DFT results

trigonal Ce2O3 (#164) / BEEF-vdW / lattice constant a 3.892 Å / lattice constant c 6.181 Å [measured: a = 3.889, c = 6.054 Å (hexagonal, precipitate in Ti alloy)]
orthorhombic Ta2NiS5 (#63) / PBE+U / lattice constant a 3.444 Å / lattice constant b 13.947 Å / lattice constant c 15.257 Å [measured: a = 3.415, b = 12.146, c = 15.097 Å (orthorhombic, earlier experimental structure determination, on the paper's own axes)]
monoclinic TiCl4 (#14) / rev-vdW-DF2 / lattice constant a 9.648 Å / lattice constant b 6.452 Å / lattice constant c 9.652 Å / cell angle β 102.12 degrees
trigonal SrCd2Sb2 (#164) / B3LYP / lattice constant a 4.826 Å / lattice constant c 8.028 Å [measured: a = 4.709, c = 7.822 Å (diffraction)]
alpha-Sb2O3 / r²SCAN0 / lattice constant a 11.283 Å [measured: a = 11.162 Å (cubic)]
inverse spinel CuFe2O4 (Imma) / HSEsol / lattice constant a 5.756 Å / lattice constant b 5.711 Å / lattice constant c 8.737 Å
AlO(OH) (Pmn21) / BLYP / lattice constant a 2.872 Å / lattice constant b 4.336 Å / lattice constant c 4.842 Å [measured: a = 2.83 Å (single crystal, 295 K, single-crystal X-ray diffraction, on the paper's own axes)]
delafossite CuGaO2 / HSEsol / lattice constant a 2.950 Å / lattice constant c 16.987 Å [measured: a = 2.977, c = 17.171 Å (delafossite)]
ilmenite-type NaBiO3 / rev-vdW-DF2 / lattice constant a 5.642 Å / lattice constant c 15.951 Å [measured: a = 5.567, c = 15.989 Å (neutron powder diffraction)]
triclinic Pb2V2O5(SeO3)2 (#2) / vdW-DF-cx / lattice constant a 6.814 Å / lattice constant b 7.157 Å / lattice constant c 9.801 Å / cell angle α 96.66 degrees / cell angle β 93.11 degrees / cell angle γ 95.43 degrees
δ-CsPbI3 (Pnma) / PBEsol / lattice constant a 10.406 Å / lattice constant b 4.759 Å / lattice constant c 17.668 Å [measured: a = 8.864, b = 12.484, c = 8.578 Å (295 K, diffraction, on the paper's own axes)]
fluorapatite (Ca5(PO4)3F) / PBE / lattice constant a 9.503 Å / lattice constant c 6.913 Å [measured: a = 9.367, c = 6.884 Å (fluorapatite, X-ray diffraction)]